DFT results

Task: estimate the the Bethe-Salpeter equation for an X-ray absorption spectrum (on r²SCAN's bands) result for bismuth oxytelluride in I4/mmm, no. 139.
Answer: cross-section at the first peak of the O K edge by the Bethe-Salpeter equation 2.79 Mb

Task: estimate the hybrid DFT (HSE06) result for indium thiobromide in Pbca, no. 61.
Answer: calculated band gap 3.24 eV

Task: estimate the DFT-PBEsol result for MoTc2Si in P4/mmm, no. 123.
Answer: bulk modulus 289 GPa

Q: What does r²SCAN+rVV10 give for Y3AlTe6 in Cmc21?
A: The energy of formation is -1.35 eV/atom.

Q: What does Boltzmann equation in r²SCAN+rVV10 give for As2Te2Se in R-3m, no. 166 (temperature: 300)?
A: The mean width of the phonons, as a share of their frequency, at 300 K by the Boltzmann equation in r2SCAN is 10.38 %.

Task: estimate the Boltzmann equation in r²SCAN result for β-cristobalite-type germanium(IV) oxide in I-42d, no. 122 (temperature: 300).
Answer: mean lattice thermal conductivity in r2SCAN at 300 K 10.9 W/(m K), lattice thermal conductivity in its worst direction at 300 K by the Boltzmann equation in r2SCAN 8.09 W/(m K), ratio of the best direction's lattice thermal conductivity to the worst's at 300 K by the Boltzmann equation in r2SCAN 1.52, mean width of the phonons, as a share of their frequency, at 300 K by the Boltzmann equation in r2SCAN 1.65 % and share of the lattice thermal conductivity that is tunnelling between modes at 300 K by the Boltzmann equation in r2SCAN 1.80 %
As measured, GeO2 (P42/mnm) has a thermal conductivity of 52.9 W/(m K) (film, 1100 nm, along c, 300 K, time-domain thermoreflectance).

Task: estimate the hybrid DFT (HSE06) result for Zn3Al2Si7Se4 in P-4m2.
Answer: complexity factor of the electrons in HSE06 0.9, electron mass in HSE06, in the lightest direction 0.21 mₑ, electron mass in HSE06, in the heaviest direction 0.54 mₑ, least vertical distance from the electrons' band to the next, near its edge, in HSE06 0.05 eV, assured complexity factor of the electrons in HSE06 0.9 and assured density-of-states mass of the electrons in HSE06 0.25 mₑ

Task: estimate the DFT (r2SCAN) result for LiSrAsO4 in P31c, no. 159.
Answer: density 4.08 g/cm³, energy above competing phases 16 meV/atom and cohesive energy 4.85 eV/atom

Task: estimate the DFT (r2SCAN) result for Be3SeS2 in Cmc21, no. 36 (temperature: 300).
Answer: lattice thermal conductivity in its best direction at 300 K by the Boltzmann equation in r2SCAN 53.31 W/(m K), mean lattice thermal conductivity with one isotope of each element at 300 K by the Boltzmann equation in r2SCAN 54.51 W/(m K), share of the heat-carrying phonons' scattering that is by four-phonon collisions at 300 K by the Boltzmann equation in r2SCAN 3.1 %, free path beyond which half of the heat is carried at 300 K by the Boltzmann equation in r2SCAN 322.0 nm, lattice thermal conductivity along a at 300 K by the Boltzmann equation in r2SCAN 44.11 W/(m K) and lattice thermal conductivity along b at 300 K by the Boltzmann equation in r2SCAN 46.29 W/(m K)

Task: estimate the r²SCAN+rVV10 result for Ta2SiTe4 in P-1 (temperature: 300).
Answer: lattice thermal conductivity in its best direction at 300 K by the Boltzmann equation in r2SCAN 19.90 W/(m K), mean lattice thermal conductivity with one isotope of each element at 300 K by the Boltzmann equation in r2SCAN 13.69 W/(m K), share of the heat-carrying phonons' scattering that is by four-phonon collisions at 300 K by the Boltzmann equation in r2SCAN 2.6 %, free path beyond which half of the heat is carried at 300 K by the Boltzmann equation in r2SCAN 108.9 nm, lattice thermal conductivity along a at 300 K by the Boltzmann equation in r2SCAN 2.97 W/(m K) and lattice thermal conductivity along b at 300 K by the Boltzmann equation in r2SCAN 18.61 W/(m K)

Task: estimate the DFT (r2SCAN) result for Co3Ni2Pt in Cmmm, no. 65.
Answer: largest atomic moment 2.07 μB, magnetisation 1.28 T, size of the spin polarisation at Fermi level 55 % and lead of parallel spins over the best other order 128 meV per magnetic atom

Task: estimate the r²SCAN+rVV10 result for Al7Sb9 in R3m, no. 160.
Answer: volume 29.6 Å³/atom